Simulation summary

Formula  Space group  System  Theory  Remark  Result  expt.
TiMo2TaSi4  Pmm2, No. 25  uniaxial strain ε = -1.5% along [010]  DFT-PBEsol  without LO-TO splitting  highest Γ-point phonon frequency 433 cm^-1  -
SrPd2Al  P6_3/mmc, No. 194  -  SevenNet-l3i5 (machine-learned potential)  without LO-TO splitting  highest Γ-point phonon frequency 296 cm^-1  -
Cd3Zn2S4Se  R3m  -  DFT-HSE06  -  a-axis lattice constant 4.053 Å; lattice parameter c 50.30 Å; density ρ 4.702 g cm⁻³; mean nearest-neighbor separation 2.450 Å; shortest Zn nearest-neighbour distance 2.340 Å; maximum distance from Zn to its first-shell neighbors 2.440 Å  -
W2Ru5Cu  Amm2  -  DFT-PBEsol  -  Debye temperature Θ_D from the average sound velocity 458.2 K  -
ordered In0.75Ga0.25P0.75As0.25  Pm, No. 6  (001) biaxial strain, ε = -2.25%  DFT-HSE06  -  maximum distance from In to its first-shell neighbors 2.626 Å; lattice strain perpendicular to the (001) planes 1.557 %  -
La2Pd2O5  P42/m  +3% shear strain between [001] and [110]  DFT-PBEsol  -  E_strain 1.982 meV/atom; shear stress 1.541 GPa  -
Nb3Mo5  Cmmm, No. 65  -  DFT-PBEsol  -  Debye temperature Θ_D from the average sound velocity 416.1 K  -
ordered SrRu2GeAs0.5P0.5  Amm2, No. 38  -  MGGAC  doubtful  density of electronic states g(E) within roughly 0.2 eV on either side of the Fermi level 0.433 states/eV per atom  -
Na2SbO3F  I4mm, No. 107  -  DFT-PBEsol  -  wavenumber of the lowest-lying optical phonon at the Brillouin zone centre (negative if imaginary) 54.75 cm^-1; mean electronic dielectric constant ε_∞ 3.118; n_∞ (orientational average) 1.766; Δn (n_e − n_o) -0.162  -
Sc3PdAg2  P4/mmm, No. 123  -  DFT-PBEsol  -  density of electronic states g(E) within roughly 0.2 eV on either side of the Fermi level 0.827 states/eV per atom; arithmetic mean of the Voigt and Reuss shear moduli 32.72 GPa; Hill-averaged Young's modulus 88.64 GPa; elastic modulus C11 129.4 GPa; elastic modulus C12 90.35 GPa; elastic modulus C13 87.28 GPa  -
Y2VAsO8  I-4m2  -  DFT-PBEsol  -  transverse sound velocity v_t of the polycrystalline aggregate 3.437 km/s; Debye temperature Θ_D from the average sound velocity 486.1 K  -
TaWMo2S8  P3m1, No. 156  (0001) biaxial strain, ε = +1.5%  HSE06+D3(BJ)  -  volume per atom 17.5 Å³/atom  -
SrAgP  P-6m2, No. 187  -  DFT-r2SCAN  -  formation energy -0.85 eV per atom  -
NaBO2  C2/c  on the lattice of AgBO2  r2SCAN+D3(BJ)  without LO-TO splitting  highest Γ-point phonon frequency 1256 cm^-1  -
SnGe2C  R3m, No. 160  -  DFT-r2SCAN  -  formation energy 0.45 eV per atom  -
Ag2HgSnS4  I-42m  -  DFT-PBEsol  -  volume per atom 23.9 Å³/atom  -
Cd4SnSe5  I4/mmm  -  DFT-PBEsol  without LO-TO splitting  highest Γ-point phonon frequency 165 cm^-1  -
Cs2NbO3F  I4mm, No. 107  fixed Rb2NbO3F cell  DFT-r2SCAN  -  mean nearest-neighbor separation 2.209 Å; mean Cs-site bond distance (CN = 9) 2.963 Å  -
Pb7SnS8  Fm-3m  -  PET-OMat-S (machine-learned potential)  -  arithmetic mean of the Voigt and Reuss shear moduli 26.47 GPa; Hill-averaged Young's modulus 67.67 GPa; elastic modulus C11 123.6 GPa; elastic modulus C12 14.43 GPa; elastic modulus C44 15.55 GPa; ν_H 0.278  -
KLi2As  Pmmn, No. 59  -  TM  -  formation energy -0.61 eV per atom  -
Sn2GePb9  P3m1, No. 156  -  HISS  without LO-TO splitting  highest Γ-point phonon frequency 183 cm^-1  -
LiLa2AuO2Te2  P-4m2, No. 115  (001) biaxial strain, ε = -0.75%  DFT-r2SCAN  -  volume per atom 21.6 Å³/atom  -
NbPtCu  P-6m2  -  PET-OMAD-S (machine-learned potential)  -  wavenumber of the lowest-lying optical phonon at the Brillouin zone centre (negative if imaginary) 85.21 cm^-1  -
AlPO4  Cmmm, No. 65  -  DFT-r2SCAN  -  formation energy -2.60 eV per atom  AlPO4 (phase not stated): formation enthalpy = -1733.8 kJ/mol (single crystal, 298 K)
Cs4Br2IClF4  Amm2, No. 38  -  WC  doubtful: it includes the strain energy of another functional's geometry  formation energy -1.89 eV per atom  -
K2CaH3F  Immm, No. 71  -  DFT-r2SCAN  -  volume per atom 19.3 Å³/atom  -
Y2PtTe  R-3m, No. 166  -  SevenNet-0 (machine-learned potential)  -  bulk modulus K 68 GPa  -
ordered In0.5Al0.25Ga0.25Se  I-42m, No. 121  -  DFT-PBEsol  -  volume per atom 24.8 Å³/atom  -
IrCu3Al2  Cmmm, No. 65  -  optB88-vdW  -  computed energy band gap 0.00 eV  -
AlClBrI  P2_1/m, No. 11  -  r2SCAN+D3(BJ)  -  formation energy -1.27 eV per atom  -
C15 NbCo2  Fd-3m, No. 227  uniaxial strain ε = +2% along [111]  DFT-PBEsol  -  volume per atom 12.3 Å³/atom  unstrained NbCo2 (Fd-3m): volume = 12.95 Å³/atom (diffraction)
ordered Zr0.5Ti1.5OS  P3m1, No. 156  -  DFT-PBEsol  -  bulk modulus K 181 GPa  -